First-principles data

## orthorhombic Al5P3Sb2 (space group Imm2), neutral phosphorus-site vacancy (VP) (site 1 of 2), 50-atom simulation cell
mBEEF results
theoretical largest eigenvalue gap in the neighborhood of the Fermi level: 0.827 eV
theoretical E_LUMO − E_HOMO: 0.000 eV

## monoclinic yttrium scandium aluminum nitride Y2Sc3AlN6 (space group C2), gallium substituting for scandium (GaSc) (site 2 of 3), 1 in every 9 substituted
r2SCAN0 results
theoretical largest eigenvalue gap in the neighborhood of the Fermi level: 2.576 eV
theoretical E_LUMO − E_HOMO: 2.576 eV

## orthorhombic radium magnesium antimonide Ra2MgSb2 (space group Ibam), tin substituting for antimony (SnSb), 1 in every 12 substituted
DFT (PBEsol) results
remark: doubtful: it relaxed to a cell whose proportions differ from the given one's by over 8%
theoretical largest eigenvalue gap in the neighborhood of the Fermi level: 0.372 eV
theoretical E_LUMO − E_HOMO: 0.000 eV

## La2HfO5 (space group Cmcm), neutral Hf vacancy, 48-atom cell
hybrid DFT (HSE06) results
theoretical largest eigenvalue gap in the neighborhood of the Fermi level: 2.419 eV
theoretical E_LUMO − E_HOMO: 1.361 eV
M_tot per cell: 4 μ_B
maximum atom-resolved spin moment: 0.870 μ_B

## cubic trisilicon tetranitride, niobium substituting for silicon (NbSi) (6-fold site), doped with 4.17% niobium
hybrid DFT (HSE06) results
remark: doubtful
theoretical largest eigenvalue gap in the neighborhood of the Fermi level: 2.154 eV
experimental value: undoped Si3N4 (Fd-3m): band gap 5.05 eV

## rhombohedral HfTeH2 (space group R3m), neutral hydrogen-site vacancy (VH) (site 2 of 2), 64-atom simulation cell
hybrid DFT (HSE06) results
theoretical largest eigenvalue gap in the neighborhood of the Fermi level: 0.809 eV
theoretical E_LUMO − E_HOMO: 0.000 eV

## monoclinic chromium titanium oxide Cr2TiO4 (space group C2/c), niobium substituting for titanium (NbTi), 1 in every 4 substituted
PBE0 results
remark: doubtful
theoretical largest eigenvalue gap in the neighborhood of the Fermi level: 2.179 eV

## trigonal lead cadmium sulfide Pb5CdS6 (space group P-3m1), copper substituting for cadmium (CuCd), 1 in every 4 substituted
hybrid DFT (HSE06) results
theoretical largest eigenvalue gap in the neighborhood of the Fermi level: 0.794 eV
theoretical E_LUMO − E_HOMO: 0.000 eV

## tetragonal cesium potassium rhodium oxide CsK2RhO2 (space group I4/mmm), neutral potassium-site vacancy (VK), 30-atom simulation cell
HISS results
theoretical largest eigenvalue gap in the neighborhood of the Fermi level: 2.672 eV
theoretical E_LUMO − E_HOMO: 0.000 eV
M_tot per cell: 11 μ_B
maximum atom-resolved spin moment: 1.340 μ_B

## Ba3Ti2PbO9 (space group Amm2), neutral Ti vacancy, 30-atom cell
hybrid DFT (HSE06) results
remark: doubtful: the run may have ended in a false, metastable or unconverged electronic or spin state
theoretical largest eigenvalue gap in the neighborhood of the Fermi level: 0.632 eV
theoretical E_LUMO − E_HOMO: 0.000 eV
M_tot per cell: 4 μ_B
maximum atom-resolved spin moment: 0.827 μ_B

## orthorhombic Ag2CdSiS4 (space group Pmn2_1), magnesium substituting for cadmium (MgCd), 1 in every 4 substituted
hybrid DFT (HSE06) results
theoretical largest eigenvalue gap in the neighborhood of the Fermi level: 2.337 eV
theoretical E_LUMO − E_HOMO: 2.337 eV
experimental value: undoped Ag2CdSiS4 (Pmn21): band gap 2.56 eV (powder, diffuse reflectance)

## cubic potassium tantalum oxide, hydrogen substituting for oxygen (HO), 1 in every 24 substituted
DFT (r2SCAN) results
theoretical largest eigenvalue gap in the neighborhood of the Fermi level: 2.696 eV
theoretical E_LUMO − E_HOMO: 0.000 eV
experimental value: undoped KTaO3 (perovskite, Pm-3m): band gap 3.6 eV